First-principles data

Compound	Space group	System	lab value	Method	Volume [Å³/atom]
AuPbGe	P6_3mc, No. 186	-	-	r2SCAN+rVV10	23
Ta3BeB5	P-62m, No. 189	-	-	r²SCAN	9
LaPt2P2	P4/nmm	-	-	r²SCAN	18
LaRuP	P4/nmm	-	-	r²SCAN	22
CaNb3O3	Pm-3m, No. 221	-	-	r²SCAN	13
Rb5H4Cl	P4/m	-	-	r2SCAN+rVV10	24
Pt3In2	R-3m, No. 166	-	-	r²SCAN	19
BiCuSe2	P6_3mc, No. 186	-	-	r2SCAN+rVV10	24
Ba5Ta2O10	Pm, No. 6	-	-	r²SCAN	17
CsRbSc2O4	Pmma	-	-	r2SCAN+rVV10	15
Li4OsO6	C2/m, No. 12	-	-	r2SCAN+rVV10	9
SmRu2Be2	Fddd, No. 70	spin-unpolarized	-	r²SCAN	16
Hf2Bi	I4/mmm, No. 139	-	-	r2SCAN+rVV10	23
Ti3Ge	P-62m, No. 189	-	-	r²SCAN	17
CaH2S2	P-3m1, No. 164	-	-	r²SCAN	20
Y2GeI2	R-3m	-	-	optB86b-vdW	32
CsRbPtGe	Ama2, No. 40	-	-	r2SCAN+rVV10	35
LiPaRh2	Fm-3m, No. 225	-	-	r²SCAN	17
NpBi	Fm-3m	-	-	r²SCAN	34
AlWReO8	Cm, No. 8	-	-	r²SCAN	14
LuBiO2Cl2	P2_1/m, No. 11	-	-	r2SCAN+D4	18
Hf4Ir2Ga16H	I4mm, No. 107	spin-unpolarized	-	r²SCAN	16
La3Fe4Si4	I4/mmm, No. 139	-	-	r²SCAN	19
La2AsO2	P-1, No. 2	-	-	r²SCAN	22
Sr2LaCu4	R-3m, No. 166	-	-	r²SCAN	27
ErAl2Si2	P-3m1, No. 164	-	-	r²SCAN	20
ZrMoRu2P2	P2_1/m, No. 11	-	-	r²SCAN	14
HeLa2B12	I4/mmm, No. 139	spin-unpolarized	-	r²SCAN	10
CaRuSi	P4/nmm, No. 129	-	-	GGA-PBE	20
TiOF	P2_1/c, No. 14	spin-unpolarized	-	r2SCAN+D4	11
K2SiS3	C2/m, No. 12	-	-	r2SCAN+rVV10	26
TbRhIn	P-62m, No. 189	-	volume 21.02 Å³/atom (diffraction)	r²SCAN	21